| compound | space group | case | measured | theory | remark | result |
|---|---|---|---|---|---|---|
| Sn2Ge2STeSe2 | Pm | - | - | r2SCAN+rVV10 | - | mean electron mass 0.25 m_e |
| RuO2 | P42/mnm | - | highest zone-centre phonon 716 cm⁻¹ (rutile, single crystal, B2g, highest of Raman-active modes only, Raman scattering) | SevenNet-l3i5 (machine-learned potential) | without LO-TO splitting | top optical phonon 566 cm-1 |
| LaNiN2 | P4/mmm | - | - | LDA | - | density of states within about 0.4 eV of the Fermi level 0.894 states/eV per atom |
| full-Heusler AlFe2Ta | Fm-3m | - | - | HSE06 | - | calculated smallest direct gap 1.810 eV |
| InAuZr | F-43m | - | - | RPA@r2SCAN | - | energy of formation -0.51 eV/atom |
| AuKBr2 | P63/mmc | using the KAuCl2 cell parameters | - | GGA-PBEsol | - | calculated smallest direct gap 3.249 eV |
| ZnAg2Au | I-4m2 | - | - | PET-OMat-S (machine-learned potential) | - | elastic constant C11 98.93 GPa; elastic constant C12 101.8 GPa; elastic constant C13 92.48 GPa; elastic constant C33 112.3 GPa; elastic constant C44 29.94 GPa |
| GaCd3Sr | I4mm | - | - | MACE-MPA-0 (machine-learned potential) | - | lowest optical phonon at the zone centre (negative if imaginary) 53.43 cm⁻¹ |
| Au3Sr2BaO6 | C2/m | - | - | SevenNet-0 (machine-learned potential) | - | shear modulus (Hill average) 11.58 GPa; Young's modulus (Hill average) 32.42 GPa; highest zone-centre vibration of the computed cell 549.4 cm⁻¹; energy of mixing from BaAuO2 and SrAuO2 in the R-3m structure 0.213 meV/atom; Poisson's ratio (Hill average) 0.400; longitudinal speed of sound in a polycrystal 3.292 km/s |
| Cu3Sb | I4/mmm | - | - | vdW-DF-cx | - | volume 14.5 Å³/atom |
| InZnZrHf | I4/mmm | - | - | r²SCAN | - | lattice constant a 4.331 Å; lattice constant c 16.90 Å; density 9.429 g/cm³; mean distance to the nearest neighbour 2.927 Å; shortest distance from In to its first shell of neighbours 3.062 Å; longest distance from In to its first shell of neighbours 3.193 Å |
| Zr2HfS2Se4 | P3m1 | - | - | r2SCAN+D3(BJ) | - | mean electron mass 0.55 m_e |
| Na2TlPSe4 | I-42m | - | - | GGA-PBEsol | doubtful; without LO-TO splitting | top optical phonon 411 cm-1 |
| ScO2 | P-1 | +3% uniaxial deformation along [001] | - | r²SCAN | without LO-TO splitting | top optical phonon 1072 cm-1 |
| TlMg3N | Pm-3m | - | - | GGA-PBEsol | - | density of states within about 0.2 eV of the Fermi level 0.291 states/eV per atom; shear modulus (Hill average) 45.31 GPa; Young's modulus (Hill average) 112.9 GPa; elastic constant C11 115.7 GPa; elastic constant C12 53.48 GPa; elastic constant C44 58.33 GPa |
| gamma-Ni2SiO4 | - | +1.6% (110) biaxial strain | unstrained Ni2SiO4 (Fd-3m): highest zone-centre phonon 848 cm⁻¹ (Raman) | GGA-PBEsol | without LO-TO splitting | top optical phonon 785 cm-1 |
| ZnCaBa | I4mm | - | - | PET-OMAD-S (machine-learned potential) | - | shear modulus (Hill average) 13.26 GPa; Young's modulus (Hill average) 32.27 GPa; elastic constant C11 39.14 GPa; elastic constant C12 9.43 GPa; elastic constant C13 11.34 GPa; elastic constant C33 29.53 GPa |
| GaNb2C MAX phase | - | +1.5% (0001) biaxial strain, out-of-plane dimension fixed | - | GGA-PBEsol | - | density of states within about 0.2 eV of the Fermi level 0.442 states/eV per atom; energy relative to the unstrained cell 8.373 meV/atom; mean in-plane stress, positive in tension 6.046 GPa |
| Rb2MoCl4Br2 | I4/mmm | - | - | GGA-PBEsol | - | lowest optical phonon at the zone centre (negative if imaginary) 25.61 cm⁻¹ |
| NaTe | C2/m | - | - | vdW-DF-cx | - | volume 30.8 Å³/atom |
| NbTiHfN3 | I4mm | - | - | r²SCAN | - | volume 10.7 Å³/atom |
| IrNi3Ta2 | R-3m | - | - | r2SCAN-L | - | volume 13.6 Å³/atom |
| 4H-SnS2 | P63mc | - | SnS2 (P-3m1): highest zone-centre phonon 339 cm⁻¹ (single crystal, room-temperature far-infrared reflectivity) | r2SCAN+rVV10 | without LO-TO splitting | top optical phonon 362 cm-1 |
| ZnNaCl3 | Cmc21 | - | - | HSE06+D3(BJ) | - | bulk modulus 19 GPa |
| ordered Hg0.5Zn0.5Te | P-4m2 | +1.5% (001) biaxial strain | - | GGA-PBEsol | - | energy relative to the unstrained cell 2.089 meV/atom; mean in-plane stress, positive in tension 0.727 GPa |
| InP | I4/m | at 2 GPa | - | GGA-PBEsol | - | lowest optical phonon at the zone centre (negative if imaginary) 42.54 cm⁻¹ |
| Ir2SiGe3 | Pm | - | - | PET-OMat-S (machine-learned potential) | - | energy of formation -0.29 eV/atom |
| Ge3PbC4 | Pm | - | - | GFN1-xTB (tight binding) | - | density of states within about 0.2 eV of the Fermi level 0.227 states/eV per atom |
| AlSiP | P3m1 | -1.5% (0001) biaxial strain | - | QSGW | - | calculated band gap 1.68 eV |
| NbCoGa2 | P4/mmm | - | - | GGA-PBEsol | without LO-TO splitting | top optical phonon 254 cm-1 |
| Al3Ti6C2N | Cm | +2.4% (010) biaxial strain | - | HSE06 | - | density of states within about 0.4 eV of the Fermi level 0.337 states/eV per atom; energy relative to the unstrained cell 16.25 meV/atom; mean in-plane stress, positive in tension 7.740 GPa |
| Ag4Al | Cmmm | - | - | LDA | doubtful: it includes the strain energy of another functional's geometry | energy of formation 0.07 eV/atom |